Calculated properties

When Au₃CuSn₄ (space group C2/m) is calculated with SevenNet-0 (machine-learned potential), the ΔEf is -0.16 eV/atom.
We ran r²SCAN+D3(BJ) on the (0 1 0) surface of Bi₂Sb₂Se₃Te₃ (space group Cm) (film thickness 8.4 Å) and found that its calculated minimum direct band gap is 1.427 eV.
When the (101̄1) surface of PdNi (space group R3̄m) (film thickness 7.0 Å) is calculated with r2SCAN meta-GGA, the net magnetization is 0.60 μB per atom.
We ran DFT (PBEsol) on the (0 0 1) surface of Zr₂AlN₃ (space group I4/mmm) (film thickness 13.3 Å) and found that its electronic density of states near the Fermi level (within about 0.2 eV) is 0.356 states/eV per atom.
We ran DFT (PBEsol) on the (1 1 0) surface of c-BP (film thickness 9.6 Å) and found that its electron affinity (EA) is 5.17 eV.
When a sheet of Sn2GeTe6 is calculated with DFT-LDA, the electronic density of states near the Fermi level (within about 0.4 eV) is 0.534 states/eV per atom.
We ran DFT (PBEsol) on CuInO₂ (space group P3m1) and found that its average volume per atom is 13.6 Å3/atom. Experimentally, CuInO2 (R-3m) has a volume of 13.60 Å³/atom (diffraction).
When the (112̄0) surface of GaAlP₂ (space group P3m1) (film thickness 5.8 Å) is calculated with MACE-MPA-0 (machine-learned potential), the surface formation energy is 0.73 J/m^2.
When a neutral Ta vacancy in TiTaSi2 (space group Immm) (under +1% of biaxial strain in the (010) plane (on the ordered crystal's own axes), 32-atom cell, from the pure elements) is calculated with DFT (PBE), the energy of formation is 1.80 eV.
When SnSiTe (space group P4/nmm) is calculated with rVV10, the length of lattice vector a is 3.802 angstrom, the cell parameter along the c axis is 11.05 angstrom, the theoretical density is 5.708 g/cm³, the average nearest-neighbour interatomic distance is 2.962 angstrom and the mean interlayer spacing ⟨d⟩ is 11.05 angstrom.
We ran PBE+D4 on InGaAl₂O₆ (space group R3) and found that its calculated largest gap near EF is 2.906 eV and its calculated electronic gap between occupied and empty levels is 2.906 eV.
When orthorhombic InS is calculated with DFT (PBEsol), the average volume per atom is 23.1 Å3/atom. Experimentally, it has a volume of 23.29 Å³/atom (diffraction).
When the (0001) surface of Li3Bi (space group P63/mmc) (17.0 Å film) is calculated with RPBE, the ionization potential (IP) is 2.93 eV. Measurements on Li3Bi (Fm-3m) find an ionisation energy of 3.6 eV (photoemissive threshold).
We ran DFT (PBE) on MgSnZn₈O₁₀ (space group P4̄) (remark: doubtful: it includes the strain energy of another functional's geometry) and found that its mixing energy relative to MgZn₄O₅ and SnZn₄O₅ in the I4̄ structure is 0.960 meV atom⁻¹.
When the (112̄0) surface of MgHgZnTe₃ (space group P3m1) (film thickness 4.5 Å) is calculated with HSE06@PBE, the calculated minimum direct band gap is 2.791 eV.
We ran DFT (PBEsol) on the (112̄0) surface of CdHg₄S₅ (space group R3m) (film thickness 6.2 Å) and found that its average nearest-neighbour interatomic distance is 2.479 angstrom, its film thickness (nucleus to nucleus) is 4.468 angstrom and its shortest interatomic distance d_min is 2.448 angstrom.